First-principles data

When Ag3 Al1 Au3 Ga2 Y3 [Imm2] is calculated with HSE06, the theoretical energy band gap is 0.0 eV.
When Ag1 Pd2 Pt1 [P4/mmm] is calculated with HSE06, the lowest optical phonon frequency at Γ (imaginary shown as negative) is 78.76 cm^-1.
When CdZnSSe [P3m1] is calculated with Stillinger-Weber (force field), the lowest optical phonon frequency at Γ (imaginary shown as negative) is 39.67 cm^-1.
We ran N12 on Ca1 F1 H2 Rb1 [P4/mmm] (+1.6% [100] uniaxial strain, lateral dimensions fixed) and found that its lowest optical phonon frequency at Γ (imaginary shown as negative) is 59.46 cm^-1, its mean clamped-ion dielectric constant is 2.737 and its mean long-wavelength refractive index is 1.654.
When In3 Nb1 V2 [C2/m] is calculated with WC, the DOS within ~0.2 eV of EF is 0.873 states/eV per atom.
We ran r2SCAN+D3(BJ)-ATM on Li₂TiO₃ (lithium metatitanate) [Cmmm] and found that its cell volume per atom is 9 Å^3/atom. As measured, Li2TiO3 (C2/c) has a volume of 8.86 Å³/atom (diffraction).
We ran PET-MAD-S 1.6 (machine-learned potential) on In4Al2N5Sb [P3m1] and found that its formation enthalpy is -0.3 eV/atom.
When BaSn2F6 [Immm] is calculated with PET-MAD-S 1.6 (machine-learned potential) (remark: without LO-TO splitting), the highest phonon wavenumber at q = 0 (without LO–TO splitting) is 313 cm^-1.
When Ga5 P2 Sb3 [I4̄m2] is calculated with PET-MAD-S 1.6 (machine-learned potential), the bulk elastic modulus is 58 GPa.
When Ge1 Mo1 Pd1 [P6̄2m] (in the TiPdGe lattice) is calculated with r2SCAN, the ⟨dNN⟩ is 2.560 Å and the average distance from the Mo site to its 11 nearest neighbors is 2.853 Å.
We ran optB86b-vdW on Mo1 Si4 Ta2 Ti1 [Pmm2] and found that its cell volume per atom is 15 Å^3/atom.
When C1 Nb1 Sn1 Ti1 [P6̄m2] is calculated with LDA (VWN), the theoretical energy band gap is 0.0 eV.
We ran HSE06 on Au3 Nb1 [R3̄m] (remark: doubtful: it relaxed to a cell whose proportions differ from the given one's by over 8%) and found that its cell volume per atom is 18 Å^3/atom.
When LaTi2InC [P4/mmm] is calculated with r2SCAN, the net magnetization is 0.3 Bohr magnetons per atom.
We ran SevenNet-l3i5 (machine-learned potential) on Ga1 O1 Sc2 Y1 [P4/mmm] (remark: without LO-TO splitting) and found that its highest phonon wavenumber at q = 0 (without LO–TO splitting) is 324 cm^-1.
When In1 Pd1 Pt1 Sc1 [F4̄3m] is calculated with rev-vdW-DF2, the DOS within ~0.2 eV of EF is 0.484 states/eV per atom and the mean Fermi velocity ⟨vF⟩ is 6.602 10⁵ m/s.